Task: estimate the PET-MAD-S 1.6 (machine-learned potential) result for In2Al5BN8 in P3m1 (at 3 GPa).
Answer: volume per atom 10.9 Å^3/atom

Task: estimate the r²SCAN+SOC result for Cu (copper).
Answer: volume per atom 11.5 Å^3/atom
As measured, it has a volume of 11.81 Å³/atom (diffraction).

Task: estimate the PBE+U result for Ni4BiB3O10 in No. 8.
Answer: net spin moment 0.00 μ_B/atom

Q: What does GLLB-SC give for the gallium aluminum nitride GaAl7N8 in No. 156?
A: The effective mass of electrons is 0.34 m_0.

Task: estimate the SevenNet-0 (machine-learned potential) result for the strontium titanium ruthenium oxide Sr2TiRuO6 in No. 87 ((001)-plane biaxial strain: +2.4%, cell clamped out of plane).
Answer: strain energy per atom 14.07 meV atom⁻¹ and average in-plane stress (tensile positive) 7.213 GPa

Task: estimate the DFT-PBE result for the zirconium titanium nitride Zr2TiN3 in No. 71.
Answer: length of lattice vector a 3.180 angstrom, b-axis length 4.505 angstrom, c-axis lattice parameter 9.526 angstrom, D_calc 6.628 g/cm^3 and average distance from each atom to its closest neighbor 2.221 angstrom

Task: estimate the PET-MAD-S 1.6 (machine-learned potential) result for Cd2Zn3SeTe4 in Imm2.
Answer: bulk elastic modulus 45 GPa

Q: What does DFT-PBE give for CaZnSSe in No. 156?
A: The E_f is -1.26 eV/atom.

Task: estimate the DFT-PBE result for In2GeSiO7 in No. 8 (+1.5% (100) biaxial strain).
Answer: lowest zone-centre optic mode frequency (negative when imaginary) 98.03 cm⁻¹

Task: estimate the rev-vdW-DF2 result for h-BN in P63/mmc (+1.5% biaxial strain in the (0001) plane, other dimensions held).
Answer: average distance from each atom to its closest neighbor 1.471 angstrom, shortest bond length from B to its first coordination sphere 1.471 angstrom and maximum first-shell bond length around boron 1.471 angstrom

Task: estimate the DFT-PBE result for MnCo2Ni intermetallic in No. 25.
Answer: net spin moment 1.39 μ_B/atom

Task: estimate the PET-MAD-S 1.6 (machine-learned potential) result for Ba3S2Se in No. 187.
Answer: lowest zone-centre optic mode frequency (negative when imaginary) 52.63 cm⁻¹